Calculated properties

compound & symmetry & system & method & remark & computed band gap Eg [eV] & experimental value \\
\hline
orthorhombic CaMgB8 & Pmn21 & -1.5% biaxial strain parallel to (001) & PBEsol & doubtful: the gap is so narrow that the bands may be crossed or inverted & 0.07 & - \\
tetragonal NiO & P42/mmc & under uniaxial strain of -2% in the [100] direction & LDA & - & 0.00 & unstrained NiO (phase not stated): band gap 3.7 eV (from high-temperature measurements, conductivity and photoconductivity) \\
monoclinic Se & C2/m & - & PBEsol+D3(BJ) & - & 0.00 & Se (P3121): band gap 1.8 eV (298 K) \\
trigonal Mg3Hg2ZnTe6 & P3m1 & - & HSE06 & - & 1.22 & - \\
monoclinic PdNb2S6 & C2/m & - & LDA & - & 0.00 & - \\
CdZn2S2Se & I-4m2 & +1% uniaxial strain along [100] & AM05 & - & 1.27 & - \\
cubic BaSrHfTiO6 & F-43m & lattice parameters set to BaSrHfZrO6 values & r2SCAN & - & 2.68 & - \\
tetragonal Be3CdO4 & I-42m & lattice parameters set to Be3ZnO4 values & HSE06@PBE & - & 5.00 & - \\
In2MnGeTe5 & P3m1 & - & HSE03 & - & 0.00 & - \\
rhombohedral ordered Bi2S1.5Te1.5 & R3m & - & LDA (VWN) & - & 0.27 & Bi2S1.5Te1.5 (alloy, R-3m): band gap 0.2 eV (ARPES at 10-80 K) \\
orthorhombic ordered TaSi0.5Ge0.5 & Pmmm & lattice parameters set to Hf2SiGe values & PBE & - & 0.00 & - \\
AgAl & Cmmm & - & LDA & - & 0.00 & - \\
chalcopyrite AgInTe2 & - & - & PBEsol+D3 & doubtful: the gap is so narrow that the bands may be crossed or inverted & 0.14 & band gap 1.0 eV \\
cubic Bi3ZnN & Pm-3m & lattice parameters set to Ir3ZnN values & WC & - & 0.00 & - \\
tetragonal Y2Si3N4O3 & P-421m & - & PBE0 & - & 4.80 & - \\
tetragonal ordered Ge0.5Sn0.5O & P4/nmm & at p = 2 GPa & GLLB-SC & - & 0.31 & - \\
tetragonal BaTiO3 & - & - & TPSS & - & 2.07 & band gap 3.05 eV (approximate value) \\
rhombohedral NiBi2PbO6 & R3 & - & PBEsol0 & - & 3.23 & - \\
tetragonal RuCuTi2 & P4/mmm & lattice parameters set to RuCuAl2 values & rev-vdW-DF2 & - & 0.00 & - \\
orthorhombic NbMoO5 & Amm2 & - & HSE06 & - & 0.00 & - \\
cubic Cs3Bi & Fm-3m & - & GW (G₀W₀@PBEsol) & - & 0.76 & band gap 0.55 eV (β) \\
Re3Te2Se2Br & - & isolated sheet & HSE06@PBE & - & 1.50 & - \\
trigonal PbSnBi2 & P3m1 & -0.75% biaxial strain parallel to (0001) & PBE & - & 0.00 & - \\
cubic Sn & Fd-3m & at p = 8 GPa & HSE06 & - & 0.72 & Sn (α, Fd-3m) at ambient pressure: band gap 0.0 eV (0 K) \\